Calculated properties

r2SCAN predicts that BaSr₄Ti₈Sn₃O₂₄ (space group Pmmm, orthorhombic) has a density ρ of 5.55 g/cm^3 and a cohesive energy of the solid of 6.15 eV atom⁻¹.
Eliashberg theory (on r2SCAN's linear response, with PBEsol's spin-orbit correction) predicts that BaSn₃ (space group P6₃/mmc, hexagonal) (spin-orbit: if heavy) has a Tc (isotropic Migdal–Eliashberg) of 2.3 K, a Tc (anisotropic Eliashberg, r2SCAN, any SOC correction included) of 2.4 K, an EPC constant λ of 0.73, an α²F-weighted log-average phonon energy from r2SCAN, including any correction for SOC of 7.1 meV, a Sommerfeld constant from r2SCAN with any spin-orbit coupling correction included of 5.84 mJ/(mol K²) and a clean-limit λL (r2SCAN, SOC-corrected where applicable) of 53 nm.
AMSET without the carriers' screening of phonons (r2SCAN's bands fitted to HSE06's, with spin-orbit coupling) predicts that Ag₂BeSiTe₄ (space group I4̄, tetragonal) (temperature: 600, bands: hse06, carriers: electrons, doping: 19) has an AMSET electron drift mobility at T = 600 K of 66 cm2/V·s, a second-best-axis μn at 600 K computed with AMSET of 71 cm2/V·s, a fraction of electron scattering due to polar phonons in the pure crystal at 600 K of 85 %, an inverse electron lifetime due to polar phonons in the impurity-free crystal at 600 K of 51.9 per ps, an electron drift mobility μ computed using AMSET at a carrier density of 10¹⁹ cm⁻³ and 600 K of 47 cm2/V·s and an n-type electrical conductivity from AMSET at a carrier density of 10¹⁹ cm⁻³ and T = 600 K of 76 S/cm.
r2SCAN predicts that TaW (space group P4/nmm, tetragonal) has a density ρ of 17.99 g/cm^3, a formation energy ΔEcp relative to the most competing phases of 24 meV per atom, a cohesive energy of the solid of 8.04 eV atom⁻¹ and a D(EF) of 0.60 per eV per atom.
PBEsol gives ScNbN₂ (space group R3̄m, rhombohedral) a bulk modulus B of 275 GPa.
HSE06 predicts that BaCu₂S₄ (space group P4₂/mnm, tetragonal) has a calculated band gap of 0.65 eV.
Experimentally, YNbO4 (C2/c) has a band gap of 4.1 eV (powder, absorption edge and luminescence excitation), a band gap of 4.55 eV (monoclinic fergusonite, powder, UV-vis diffuse reflectance) and a density of 5.57 g/cm³ (β-fergusonite, calculated from cell). HSEsol predicts that monoclinic YNbO₄ has a calculated minimum direct band gap of 5.38 eV, a calculated band gap in the presence of spin-orbit coupling of 5.17 eV, a density ρ of 5.72 g/cm^3 and a formation energy ΔEcp relative to the most competing phases of -109 meV per atom.
Boltzmann equation in PET-MAD, on a structure that the potential relaxed and DFT didn't predicts that CsSrBO3 (space group P213) (temperature: 300) has an average phonon broadening relative to mode frequency at room temperature from the BTE with a machine-learning force field of 16.54 %.
HSE06, on the structure from r2SCAN, of the electrons alone, at long wavelengths gives Zn₂TiGeN₄ (space group Pc, monoclinic) a HSE06 birefringence of 0.053 and a refractive index from the HSE06 hybrid functional of 2.421.
r2SCAN+rVV10 predicts that tetragonal TlInSe₂ (space group I4/mcm, tetragonal) (temperature: 300) has a largest principal value of the r2SCAN BTE lattice thermal conductivity tensor at room temperature of 1.49 W/(m K), an isotropic average of the lattice thermal conductivity tensor at room temperature without isotopic disorder (phonon Boltzmann equation, r2SCAN meta-GGA) of 0.76 W/(m K), a four-phonon scattering fraction for heat-carrying modes at room temperature from the Boltzmann transport equation with r2SCAN of 32.0 %, a Λ50 at room temperature (phonon BTE, r2SCAN) of 4.0 nm, a κL along a at room temperature (BTE, r2SCAN) of 0.39 W/(m K) and a lattice thermal conductivity along the b axis at room temperature (BTE, r2SCAN) of 0.39 W/(m K).
AMSET without the carriers' screening of phonons (r2SCAN's bands fitted to HSE06's, with spin-orbit coupling) gives In4Al4SnSiTe8 (space group P-4) (temperature: 600, bands: hse06, carriers: electrons, doping: 19) an AMSET electron drift mobility at T = 600 K of 106 cm2/V·s, a second-best-axis μn at 600 K computed with AMSET of 113 cm2/V·s, a fraction of electron scattering due to polar phonons in the pure crystal at 600 K of 97 %, an inverse electron lifetime due to polar phonons in the impurity-free crystal at 600 K of 56.2 per ps, an electron drift mobility μ computed using AMSET at a carrier density of 10¹⁹ cm⁻³ and 600 K of 69 cm2/V·s and an n-type electrical conductivity from AMSET at a carrier density of 10¹⁹ cm⁻³ and T = 600 K of 110 S/cm.
r2SCAN+rVV10 predicts that Pt₅Hf₄SnS₂₀ (space group P2/m, monoclinic) has a density ρ of 6.56 g/cm^3, a formation energy ΔEcp relative to the most competing phases of 7 meV per atom and a cohesive energy of the solid of 5.07 eV atom⁻¹.
r2SCAN predicts that Ta5W4B2 (space group P4/mbm) has a shear modulus of elasticity of 117 GPa and a Young's modulus of elasticity of 306 GPa.
HSE06 predicts that Ag₈SF₆ (space group R3̄, rhombohedral) has a HSE06 hole complexity factor of 2.9, a HSE06 hole effective mass along the lightest direction of 1.58 m_0, a HSE06 hole effective mass along the heaviest direction of 1.69 m_0, a minimum same-k energy spacing between the topmost valence band and the next near the valence band maximum in HSE06 of 0.32 eV, an assured HSE06 complexity factor for holes of 2.9 and an assured valence-band density of states effective mass at the HSE06 level of 3.39 m_0.
PBEsol predicts that Pd8Ge (space group Cmmm) (compare: mixture) has a V_PBEsol of 15.05 Å^3/atom and an E_f (PBEsol) of -0.186 eV atom⁻¹.
r2SCAN gives IrO₃(112̄0) surface (space group P6₃22, hexagonal) a workfunction of 6.92 eV.
r2SCAN+U gives Ni₉O₁₄ (space group C2/m, monoclinic) a magnetization M of 0.00 μ_B/atom.
Measurements on SiO2 (P42/mnm) find a highest zone-centre phonon of 966.2 cm⁻¹ (Raman). r2SCAN gives β-cristobalite SiO₂ (space group I4̄2d, tetragonal) (remark: without LO-TO splitting) a top zone-centre optical mode of 1155 cm-1.
Meep, on r2SCAN predicts that Hf₃Cu₄Si₂ (space group P6̄2m, hexagonal) has a dense L/S contrast of the mask of 95.3 % and a best focus (BF) difference between two pitches on the photomask of 6.4 nm.
r2SCAN+U predicts that Ni11O12 (space group C2/m) has a bulk modulus B of 195 GPa.
HSE06+D3 gives TlP (space group F-43m) an atomic volume of 26.2 Å^3/atom.
r2SCAN, with independent particles predicts that Co₂AlSi₂ (space group P3̄m1, trigonal) has an imaginary refractive index k of the film at 193 nm of 2.69, a n (film, λ = 193 nm) of 2.62 and a thickness for OD 3 at 193 nm of 38 nm.
r2SCAN predicts that NaCa3Mn4Sn4 (space group P4mm) has a bulk modulus B of 44 GPa.
r2SCAN predicts that TlV₃O₈ (space group P2₁/m, monoclinic) has a bulk modulus B of 18 GPa.